Simulation summary

Task: estimate the DFT-LDA result for B1 Cl4 Na1 in Cmcm, #63.
Answer: V/N 21.7 A^3/atom

Task: estimate the DFT (r2SCAN) result for InGaZnO4 (indium gallium zinc oxide) in R3m, #160 (+1.5% biaxial strain parallel to (11-20)).
Answer: V/N 11.9 A^3/atom

Task: estimate the rev-vdW-DF2 result for C3 Ge1 Si6 in R3m, #160 (pressurized to 3 GPa).
Answer: V/N 13.7 A^3/atom

Task: estimate the hybrid DFT (HSE06) result for Al5 Cu3 Ni1 Pt1 in P4mm, #99.
Answer: V/N 13.2 A^3/atom

Q: What does MACE-MPA-0 (machine-learned potential) give for Al1 Co1 Cu1 in I4mm, #107?
A: The V/N is 11.8 A^3/atom.

Task: estimate the BEEF-vdW result for Mn3Pd4In in I4/mmm (at 2 GPa) (remark: not the ground state; doubtful: it relaxed to a cell whose proportions differ from the given one's by over 8%).
Answer: V/N 16.0 A^3/atom

Q: What does DFT (r2SCAN) give for Nb1 Ta8 V5 in Pm, #6?
A: The V/N is 16.4 A^3/atom.

Task: estimate the PET-MAD-S 1.6 (machine-learned potential) result for Sn2 Y1 Zn1 in P4/nmm, #129 (+1.2% uniaxial strain parallel to [100]).
Answer: V/N 23.4 A^3/atom

Task: estimate the GFN1-xTB (tight binding) result for Ni7 Pd1 Si8 in Cm, #8 (remark: doubtful: it relaxed to a cell whose proportions differ from the given one's by over 8%).
Answer: V/N 14.2 A^3/atom

Q: What does PET-MAD-S 1.6 (machine-learned potential) give for AuVS2 in R-3m (at 15 GPa)?
A: The V/N is 15.3 A^3/atom.
Experiment gives AuVS2 (P63/mmc) at ambient pressure a volume of 16.49 Å³/atom (diffraction).

Task: estimate the SevenNet-0 (machine-learned potential) result for As2 Ce1 Co1 Ni1 in P4/nmm, #129 (-2.4% uniaxial strain parallel to [110]).
Answer: V/N 16.3 A^3/atom

Task: estimate the DFT (r2SCAN) result for Zr4SiN5 in R-3m (at 6 GPa).
Answer: V/N 11.0 A^3/atom